Computed values

GeNbCSn [Pmm2] by DFT-PBEsol => volume 19.3 Å³ per atom
15R-SiC, +0.5% (0001) biaxial strain by DFT-r2SCAN => volume 10.4 Å³ per atom [experiment: unstrained SiC (P3m1): volume = 10.34 Å³/atom (diffraction)]
Mg4GeHfO8 [P3m1] by DFT-PBEsol => volume 11.6 Å³ per atom
O [P3221] by rev-vdW-DF2 => volume 12.0 Å³ per atom
ordered CGe0.5Si0.5 [C2/m] by DFT-r2SCAN => volume 12.0 Å³ per atom
Mg2AsCl [R3m], -3% biaxial strain in the (0001) plane by PET-OMat-S+D3(BJ) (machine-learned potential) => volume 24.7 Å³ per atom
CuPt-ordered GaAs0.5Sb0.5, +1.6% (11-20) biaxial strain by PET-OMat-S (machine-learned potential) => volume 27.6 Å³ per atom
Au2PdInSn4 [P2/m] by SevenNet-l3i5 (machine-learned potential) => volume 24.5 Å³ per atom
ordered PbS0.25Se0.5Te0.25 [Cm], +1.5% (100) biaxial strain by DFT-PBEsol => volume 29.2 Å³ per atom
HfN [P63/mmc] by DFT-PBEsol => volume 11.8 Å³ per atom [experiment: HfN (Fm-3m): volume = 11.53 Å³/atom (diffraction)]
rutile GeO2 [P42/mnm], pressurized to 8 GPa by rigid-ion Morse (force field) => volume 9.2 Å³ per atom [experiment: GeO2 (P42/mnm) at ambient pressure: volume = 9.21 Å³/atom (diffraction)]
ordered Ge0.75Si0.25 [Pmn21] by DFT (LDA) => volume 21.2 Å³ per atom
Pb4GeSn3 [P2] by PET-OMat-S (machine-learned potential) => volume 38.3 Å³ per atom
beta-PbF2, +2.4% (001) biaxial strain by DFT-PBE => volume 18.4 Å³ per atom [experiment: unstrained PbF2 (Fm-3m): volume = 17.46 Å³/atom (diffraction)]
Ga2SeS [P-6m2], at 3 GPa by PBE+D3(BJ) => volume 21.4 Å³ per atom
zincblende HgSe [F-43m], +1.5% (001) biaxial strain by DFT-PBEsol => volume 29.2 Å³ per atom [experiment: unstrained HgSe (F-43m): volume = 28.15 Å³/atom (diffraction)]